{"compound": "InSb₄AlN₆", "space_group": "No. 156", "method": "DFT (PBEsol)", "computed E_gap [eV]": 0.0}
{"compound": "RuBC", "space_group": "P63mc", "method": "DFT (PBEsol)", "remark": "doubtful: it includes the strain energy of another functional's geometry", "formation energy [eV/atom]": 0.3}
{"compound": "PtCu3", "space_group": "Pm-3m", "method": "revPBE", "volume [Å³/atom]": 13}
{"compound": "chalcopyrite AgGaSe2", "space_group": "I-42d", "system": "+1.5% biaxial strain in the (001) plane", "method": "DFT (PBEsol)", "computed smallest direct gap [eV]": 0.179, "experimental value": "unstrained AgGaSe2 (I-42d): band gap = 1.81 eV (298 K, direct)"}
{"compound": "W₃MoS₂Se₆", "system": "nanosheet, in-plane strain: -1%, biaxial", "method": "SevenNet-l3i5+D3(BJ) (machine-learned potential)", "E_strain [meV per atom]": 2.788, "average in-plane stress (tensile positive) [N/m]": -1.492}
{"compound": "6H-zinc sulfide", "space_group": "No. 186", "system": "relaxed from P63mc polymorph 1", "method": "MACE-MPA-0 (machine-learned potential)", "volume [Å³/atom]": 20, "experimental value": "ZnS (10-layer polytype, P63mc): volume = 19.76 Å³/atom (diffraction)"}
{"compound": "PdNi", "space_group": "No. 166", "method": "MACE-MPA-0 (machine-learned potential)", "volume [Å³/atom]": 13}
{"compound": "In₄Te₂SeS", "space_group": "No. 156", "system": "(0001)-plane biaxial strain: -3%, cell clamped out of plane", "method": "PBE+rVV10L", "computed smallest direct gap [eV]": 0.266}
{"compound": "TiZnCu₂Se₄", "space_group": "No. 121", "system": "4 GPa", "method": "r2SCAN meta-GGA", "computed smallest direct gap [eV]": 0.829}
{"compound": "titanium dioxide", "space_group": "No. 154", "system": "constrained to the SnO₂ lattice", "method": "LDA+U", "remark": "doubtful", "reciprocal of the direction-averaged inverse hole effective mass [m0]": 2.165, "experimental value": "unstrained TiO2 (anatase, I41/amd): hole mass = 0.8 m_e (298 K)"}
{"compound": "rock salt indium nitride", "space_group": "No. 225", "method": "revPBE", "remark": "doubtful", "density of states within about 0.2 eV of the Fermi energy [states/eV per atom]": 0.025}
{"compound": "cobalt", "space_group": "No. 227", "method": "DFT (PBE)", "C44 [GPa]": 92.15, "highest spin moment of any atom [Bohr magnetons]": 1.860, "Poisson's ratio from the Hill-averaged bulk and shear moduli": 0.310, "polycrystalline longitudinal sound velocity [km s⁻¹]": 5.904, "v_t (polycrystal) [km s⁻¹]": 3.097, "Debye temperature (elastic) [K]": 456.7, "experimental value": "Co (P63/mmc): Poisson's ratio = 0.3, longitudinal speed of sound = 5.73 km/s (298 K), transverse speed of sound = 3.04 km/s (polycrystal), Debye temperature = 443 K (calorimetric, low-temperature limit); Co (phase not stated): ordered moment = 1.71 μB (for Co, spin moment, 3d plus 4s, neutron diffraction)"}
{"compound": "B1 lutetium monosulfide", "method": "WC", "density of states within about 0.2 eV of the Fermi energy [states/eV per atom]": 0.433, "⟨v_F⟩ [10⁵ m/s]": 9.047, "isotropically averaged Drude plasma energy [eV]": 7.096, "⟨ρλ⟩ (orientational average) [10⁻¹⁶ Ω m²]": 9.619}
{"compound": "SnPtAg₂", "space_group": "No. 216", "method": "MACE-MPA-0 (machine-learned potential)", "volume [Å³/atom]": 18}
{"compound": "GeSi₃", "space_group": "No. 160", "system": "-1% (0001) biaxial strain", "method": "HSE03", "computed smallest direct gap [eV]": 1.800}
{"compound": "Cs₄ClBr₃", "space_group": "No. 65", "system": "-1.5% (001) biaxial strain", "method": "DFT (PBE)", "electron effective mass m* [m0]": 0.33}